PBE+U gives Fe2Sb3O7 (Cmc21) a lattice constant a of 19.73 Å, a lattice constant b of 5.757 Å and a lattice constant c of 6.005 Å.
PBEsol gives Cd5STe4 (R3m) (ε_[11-20] = +1.6%, uniaxial) a lattice constant a of 4.493 Å, a lattice constant c of 54.93 Å, a density of 5.666 g/cm³, a mean distance to the nearest neighbour of 2.724 Å, a shortest distance from Te to its first shell of neighbours of 2.787 Å and a longest distance from Te to its first shell of neighbours of 2.814 Å.
PBEsol predicts that tetragonal cesium superoxide (I4/mmm) has a lattice constant a of 4.323 Å, a lattice constant c of 7.143 Å, a density of 4.102 g/cm³ and a mean distance to the nearest neighbour of 1.860 Å. When CsO2 (I4/mmm) is measured, a = 4.477, c = 7.35 Å (diffraction) and the density is 3.77 g/cm³ (C11a).
PBE predicts that silver sulfide iodide (R3) has a lattice constant a of 6.968 Å, a lattice constant c of 8.592 Å, a density of 6.654 g/cm³ and a mean distance to the nearest neighbour of 2.657 Å. In experiments on it, a = 6.904, c = 8.456 Å (diffraction). In experiments on Ag3SI (β, Pm-3m), the density is 6.86 g/cm³ (single crystal, measured density).
PBE gives γ-tungsten trioxide (ε_[001] = -1.6%, uniaxial) (remark: doubtful: the cells may differ in a second way, such as a distortion that only some of them made, so their differences needn't come from the stated change) a lattice constant a of 7.747 Å, a lattice constant b of 7.603 Å, a density of 6.753 g/cm³, a mean distance to the nearest neighbour of 1.813 Å, a shortest distance from O to its first shell of neighbours of 1.801 Å and a longest distance from O to its first shell of neighbours of 2.004 Å. As measured, WO3 (monoclinic, P21/c) has a = 7.297, b = 7.528, c = 7.68 Å (powder, P21/n setting, XRD Rietveld refinement, on the paper's own axes). As measured, unstrained WO3 (P21/c) has a density of 7.29 g/cm³ (298 K).
PBE gives Ga2AlN3 (Cm) (-4.5% biaxial strain in the (100) plane) a lattice constant a of 12.06 Å, a lattice constant b of 3.044 Å, a lattice constant c of 7.228 Å, a density of 5.372 g/cm³, a mean distance to the nearest neighbour of 1.892 Å and a shortest distance from N to its first shell of neighbours of 1.868 Å.
rev-vdW-DF2 gives GeBi2Sb2Te7 (P-3m1) (-4.5% uniaxial strain along [11-20]) a lattice constant a of 4.329 Å, a lattice constant c of 24.31 Å, a density of 7.051 g/cm³, a mean distance to the nearest neighbour of 3.032 Å, a shortest distance from Sb to its first shell of neighbours of 3.000 Å and a longest distance from Sb to its first shell of neighbours of 3.190 Å.
PBE predicts that ferroelectric LiTaO3 (R3c) (+2.4% biaxial strain in the (0001) plane) has a lattice constant a of 5.318 Å, a lattice constant c of 13.74 Å, a density of 6.982 g/cm³, a mean distance to the nearest neighbour of 1.979 Å, a shortest distance from Li to its first shell of neighbours of 2.151 Å and a longest distance from Li to its first shell of neighbours of 2.329 Å. Experimentally, unstrained LiTaO3 (R3c) has a density of 7.5 g/cm³ (single crystal). Experimentally, unstrained LiTaO3 (rhombohedral R3c) has a = 5.154, c = 13.784 Å.
PBE gives Sc8InGaAl2N12 (P-1) ((001) biaxial strain, ε = -3%) a lattice constant a of 6.128 Å, a lattice constant b of 6.128 Å, a lattice constant c of 8.301 Å, a density of 5.066 g/cm³, a mean distance to the nearest neighbour of 2.152 Å and a shortest distance from Ga to its first shell of neighbours of 2.137 Å.
PBEsol predicts that CSi7 (R3) ((0001) biaxial strain, ε = -0.8%) has a lattice constant a of 8.681 Å, a lattice constant c of 5.656 Å, a density of 2.815 g/cm³, a mean distance to the nearest neighbour of 2.070 Å, a shortest distance from C to its first shell of neighbours of 1.901 Å and a longest distance from C to its first shell of neighbours of 1.971 Å.
PBEsol gives half-Heusler YNiBi (F-43m) a lattice constant a of 6.390 Å, a density of 9.076 g/cm³ and a mean distance to the nearest neighbour of 2.767 Å. In the lab, YNiBi (F-43m) shows a = 6.412 Å (polycrystal).
PBEsol gives InGa3As2Sb2 (Pm) (-3% biaxial strain in the (001) plane) a lattice constant a of 6.738 Å, a lattice constant b of 4.105 Å, a lattice constant c of 7.476 Å, a density of 5.761 g/cm³, a mean distance to the nearest neighbour of 2.493 Å and a shortest distance from Sb to its first shell of neighbours of 2.585 Å.
PBE predicts that Ga2Al2AsP3 (Fmm2) (ε_[010] = -1%, uniaxial) has a lattice constant a of 7.873 Å, a lattice constant b of 7.792 Å, a lattice constant c of 11.16 Å, a density of 3.503 g/cm³, a mean distance to the nearest neighbour of 2.391 Å and a shortest distance from Ga to its first shell of neighbours of 2.387 Å.
PBEsol gives ZnNi2O4 (Imma) (ε_[100] = -1.5%, uniaxial) a lattice constant a of 5.631 Å, a lattice constant b of 5.759 Å, a lattice constant c of 8.360 Å, a density of 6.047 g/cm³, a mean distance to the nearest neighbour of 1.916 Å and a shortest distance from O to its first shell of neighbours of 1.903 Å.
PBE+U predicts that CsNiFeF6 (Imma) has a lattice constant a of 7.376 Å, a lattice constant b of 7.487 Å and a lattice constant c of 10.51 Å.
r2SCAN gives WMoN2 (Cc) ((001) biaxial strain, ε = -2%) a lattice constant a of 5.625 Å, a lattice constant b of 9.839 Å, a lattice constant c of 5.740 Å, a density of 12.87 g/cm³, a mean distance to the nearest neighbour of 2.147 Å and a shortest distance from N to its first shell of neighbours of 2.135 Å.